Computed values

alpha-PbF2(0 0 1) [Pnma], 7.6 Å film / LDA / conduction band minimum below the vacuum level: 2.24 eV
2H-WTe2, two-dimensional structure, 3 layers / HSEsol / conduction band minimum below the vacuum level: 3.71 eV
LaYO3(11-20) [P3m1], 7.6 Å film / PBEsol / conduction band minimum below the vacuum level: 1.33 eV
Pb5SSe2Te2(11-20) [R3m], 8.8 Å film / PBEsol / conduction band minimum below the vacuum level: 3.79 eV
CdZnCl2Br2 [Cm], two-dimensional structure, 1 layer / PBE+D3(BJ) / conduction band minimum below the vacuum level: 3.70 eV
Al2PSb(11-20) [R3m], 8.3 Å film / PBEsol / conduction band minimum below the vacuum level: 4.24 eV
MgCdZn2Te4(0 1 0) [Cm], 11.0 Å film / LDA / conduction band minimum below the vacuum level: 3.87 eV
ScCuTe2(11-20) [P3m1], 8.5 Å film / HSE03 / conduction band minimum below the vacuum level: 3.70 eV
α-cristobalite SiO2(0 0 1), 8.6 Å film / PBE / conduction band minimum below the vacuum level: 4.08 eV [experiment: SiO2 (amorphous): electron affinity = 0.9 eV (300 K, approximate)]
CuScSe2(1 1 0) [I-42d], 6.0 Å film / rev-vdW-DF2 / conduction band minimum below the vacuum level: 4.32 eV
InGaP2(1 0 0) [Pmn2_1], 8.0 Å film / HSEsol / conduction band minimum below the vacuum level: 3.54 eV
In10AlGaTe12, two-dimensional structure / HSE06@PBE (remark: doubtful) / conduction band minimum below the vacuum level: 3.66 eV
In2GaN3(11-20) [P3m1], 5.1 Å film / PBEsol / conduction band minimum below the vacuum level: 4.58 eV
wurtzite InN(10-10) [P6_3mc], 12.4 Å film / PBE / conduction band minimum below the vacuum level: 4.91 eV [experiment: InN (P63mc): electron affinity = 5.8 eV (approximate)]
rocksalt ScN(1 1 0) [Fm-3m], 9.6 Å film / PBE / conduction band minimum below the vacuum level: 2.92 eV
MgSn3O4 [Amm2], two-dimensional structure, 1 layer / PBEsol+D3 (remark: doubtful) / conduction band minimum below the vacuum level: 2.50 eV
beta-Ga2O3 [C2/m], (100) surface, 6.0 Å film / PBE / conduction band minimum below the vacuum level: 4.76 eV [experiment: electron affinity = 4 eV (single crystal, (100) face, photoemission spectroscopy)]
beta-NaFeO2-type MgSiN2(0 1 0), 16.2 Å film / PBEsol / conduction band minimum below the vacuum level: 2.48 eV
Mg3CdI8, sheet / PBE+D4 / conduction band minimum below the vacuum level: 3.99 eV
3R-GaSe, two-dimensional structure, 2 layers / vdW-DF-cx / conduction band minimum below the vacuum level: 3.71 eV [experiment: GaSe (phase not stated): electron affinity = 3.35 eV]
GeSi5 [P3m1], (11-20) surface, 3.9 Å film, hydrogen-capped / PBE / conduction band minimum below the vacuum level: 2.97 eV
corundum-type In2O3 [R-3c], (0001) surface, 9.8 Å film / HSE06@PBE / conduction band minimum below the vacuum level: 4.98 eV [experiment: In2O3 (Ia-3): electron affinity = 4.3 eV]
SrH2(1 1 1) [Fm-3m], 10.2 Å film / LDA / conduction band minimum below the vacuum level: 3.00 eV
InScZnO4 [R3m], (11-20) surface, 6.8 Å film / PBEsol / conduction band minimum below the vacuum level: 3.65 eV
NaLaCd4P4(1 0 0) [P2/m], 21.0 Å film / PBE / conduction band minimum below the vacuum level: 3.31 eV
InAl2PAs2(1 0 0) [I-4m2], 6.1 Å film / revTPSS / conduction band minimum below the vacuum level: 5.01 eV
chalcopyrite CuGaTe2(1 1 0), 4.3 Å film / r²SCAN / conduction band minimum below the vacuum level: 3.76 eV
In3TeSeS [Cm], two-dimensional structure, 1 layer / PBE+D3(BJ) (remark: doubtful) / conduction band minimum below the vacuum level: 4.22 eV
Ga4GeS8(1 1 0) [C2/m], 7.0 Å film / r²SCAN (remark: doubtful: the cells may differ in a second way, such as a distortion that only some of them made, so their differences needn't come from the stated change) / conduction band minimum below the vacuum level: 4.48 eV
beta-InSe, two-dimensional structure, 2 layers / HSE06@PBE / conduction band minimum below the vacuum level: 4.37 eV [experiment: InSe (layered, R3m): electron affinity = 4.45 eV (few layers)]
BiSbTe4(0 1 0) [C2/m], 9.2 Å film / PBEsol / conduction band minimum below the vacuum level: 4.04 eV
WS2 [P6_3/mmc], two-dimensional structure, 2 layers / PBE / conduction band minimum below the vacuum level: 3.73 eV [experiment: WS2 (R3m): electron affinity = 3.62 eV (film, 1 layer, inverse photoemission with UPS)]